First-principles data

Within HSE06, Hg5In2S8 [I-4m2] is found to have a calculated least direct gap of 1.37 eV and a calculated band gap with spin-orbit coupling of 1.34 eV. NaCuSe [Pnma, no. 62] was studied in r²SCAN, where its calculated least direct gap equals 1.72 eV. Within HSE06, Ni7O8 [Cmmm, no. 65] is found to have a calculated least direct gap of 2.47 eV, a density of 6.32 g/cm³ and an energy above competing phases of 33 meV/atom. Cd2SiS4 [I-42m] was studied in HSE06, where its calculated least direct gap equals 3.71 eV. NaGaO2 [Pna21, no. 33] was studied in HSE06, where its calculated least direct gap equals 4.65 eV, its calculated band gap with spin-orbit coupling equals 4.65 eV, its density equals 3.91 g/cm³ and its energy above competing phases equals -136 meV/atom. Experimentally, it has a density of 3.91 g/cm³ (β-NaFeO2 type). Within HSE06, Nb2Mo2O11 [P-1] is found to have a calculated least direct gap of 3.23 eV. RbGeBr3 [R3c, no. 161] was studied in HSE06+D3, where its calculated least direct gap equals 1.54 eV, its calculated band gap with spin-orbit coupling equals 1.41 eV, its density equals 4.03 g/cm³ and its energy above competing phases equals 13 meV/atom. When RbGeBr3 (perovskite) is measured, the band gap is 2.74 eV. LiScRuTe [F-43m] was studied in HSE06, where its calculated least direct gap equals 0.80 eV and its calculated band gap with spin-orbit coupling equals 0.66 eV. Zn3N2 [P-3m1, no. 164] was studied in HSE06, where its calculated least direct gap equals 0.30 eV. Experiment gives Zn3N2 (cubic anti-bixbyite, Ia-3) an optical gap of 1.32 eV (film, optical transmittance and reflectance). PuB2O6 [C2/c] was studied in HSE06, where its calculated least direct gap equals 3.59 eV and its calculated band gap with spin-orbit coupling equals 3.53 eV. Within r²SCAN+U, La3Bi5O12 [P1] is found to have a calculated least direct gap of 2.94 eV. Within HSE06, Cd2ZnBeTe4 [I-4, no. 82] is found to have a calculated least direct gap of 2.24 eV.